Computed values

Au5Ag4Sb in P3m1, at a pressure of 8 GPa by optB88-vdW => calculated energy gap 0.00 eV
Fe3Cu in Cmcm by DFT (PBEsol) => magnetic moment 1.83 Bohr magnetons per atom
NbRu5CoAl5 in I-4m2 by OFR2 => density of states within about 0.4 eV of the Fermi energy 0.579 states/eV per atom
IrO2 in Pa-3, +3% biaxial strain in the (001) plane, other dimensions held by r2SCAN meta-GGA => calculated energy gap 0.00 eV [measured: unstrained IrO2 (rutile, P42/mnm): band gap = 0 eV (metallic, no gap)]
Sr3MoO6 in C2/m, -2.25% uniaxial strain parallel to [010] by HSE06 hybrid DFT => volume per atom 14.6 Å3/atom
Pd6SiC2 in P-6 by PET-MAD-S 1.6 (machine-learned potential) => C11 141.2 GPa, C12 146.2 GPa, C13 118.9 GPa, C33 282.6 GPa, C44 29.17 GPa
Ru2FeAl in Fm-3m, +0.8% (110) biaxial strain by DFT (PBEsol) (remark: not the ground state) => crystal density 9.129 g/cm3, average nearest-neighbor distance ⟨d_NN⟩ 2.551 Å, shortest Al–neighbor distance in the first coordination shell 2.553 Å, largest Al–ligand distance in the first coordination shell 2.573 Å, (110) out-of-plane strain -0.541 %
Mg2TiSiN4 in Pmn21, +1.5% (001) biaxial strain by r2SCAN meta-GGA => calculated lowest direct band-gap energy E_dir 3.286 eV
Cs2Rb2HgSb2 in R-3m, +2% (0001) biaxial strain by RS-DDH => calculated energy gap 1.56 eV
Zr6CN4O in C2, +3% (001) biaxial strain by r2SCAN meta-GGA => density of states within about 0.4 eV of the Fermi energy 0.301 states/eV per atom, total energy per atom referenced to zero strain 29.89 meV atom⁻¹, average in-plane stress (σ_xx + σ_yy)/2 (tensile > 0) 12.51 GPa
CsMnBr3 in P63/mmc, -2% (0001) biaxial strain by HSE06 hybrid DFT (remark: not the ground state) => calculated energy gap 3.47 eV
V2MoTiN4 in P-6m2 by r2SCAN meta-GGA => bulk modulus 329 GPa
BaSnF6 in Fm-3m, -1.6% (111) biaxial strain by B3LYP => calculated lowest direct band-gap energy E_dir 8.298 eV
Sr3Rh7Cu2 in R-3m, at a pressure of 5 GPa by DFT (PBEsol) => volume per atom 16.8 Å3/atom
C14H18Br2At2N2 in P-1 by r2SCAN meta-GGA (remark: doubtful) => electron effective mass m* 4.02 m₀
Cu2Au3Sb in Cmmm by HSE06 hybrid DFT => density of states within about 0.2 eV of the Fermi energy 0.233 states/eV per atom, isotropic shear modulus μ (Hill approximation) 20.82 GPa, Hill-averaged Young's modulus 58.90 GPa, Hill-averaged Poisson ratio 0.415, longitudinal sound velocity v_l (polycrystalline) 3.228 km s⁻¹, transverse sound velocity v_t of the polycrystalline aggregate 1.233 km s⁻¹
HfGe2 in Cmcm, +3% uniaxial strain parallel to [100] by DFT (PBEsol) => volume per atom 17.7 Å3/atom [measured: unstrained HfGe2 (Cmcm): volume = 18.03 Å³/atom (diffraction)]
Ti5Pd2NiSi8 in Pm by DFT (PBEsol) => volume per atom 14.1 Å3/atom
CoPtBr6 in C2/m, FM by B1WC => magnetic moment 0.38 Bohr magnetons per atom
Ti2Co3Ga in R-3m by r2SCAN meta-GGA => density of states within about 0.2 eV of the Fermi energy 0.895 states/eV per atom
Sc3Ga2N5 in I-4m2 by HSE06 hybrid DFT => E_f -1.26 eV/atom
CdBr2, 2D form, uniaxially strained in-plane by +2%, normal to a shortest lattice vector, remaining dimensions unchanged by BLYP => CBM depth below vacuum 4.35 eV
CuMoO4 in Cmcm, +0.8% uniaxial strain parallel to [100] by HLE16 => magnetic moment 0.17 Bohr magnetons per atom
FeTi2Te4 in C2/m by DFT (PBEsol) => volume per atom 21.1 Å3/atom
TiMo5Ir2 in P-4m2 by DFT (PBEsol) => density of states within about 0.2 eV of the Fermi energy 1.016 states/eV per atom
CdZn3O4 in R-3m by SevenNet-0+D3(BJ) (machine-learned potential) => bulk modulus 176 GPa
WIr2Co in I4/mmm by HSE06 hybrid DFT => density of states within about 0.2 eV of the Fermi energy 0.319 states/eV per atom, degree of spin polarisation around E_F -7.75 %, largest atomic spin magnetic moment 2.215 Bohr magnetons, energy difference ΔE with respect to the Amm2 phase -43.13 meV atom⁻¹
LiAgGa2Se4 in I-4 by r2SCAN meta-GGA => electron effective mass m* 0.18 m₀
MnFe4Pt4Ni in P4mm by DFT (PBEsol) => cell parameter a 2.682 Å, lattice constant c 18.18 Å, crystal density 14.19 g/cm3, average nearest-neighbor distance ⟨d_NN⟩ 2.606 Å
C15 ScAl2 in Fd-3m by MACE-MPA-0 (machine-learned potential) => volume per atom 18.3 Å3/atom
CuScSe2 in P3m1 by HSE06 hybrid DFT => E_f -1.34 eV/atom
Co6PtPd in P4/mmm by PBEsol+SOC => magnetic moment 1.37 Bohr magnetons per atom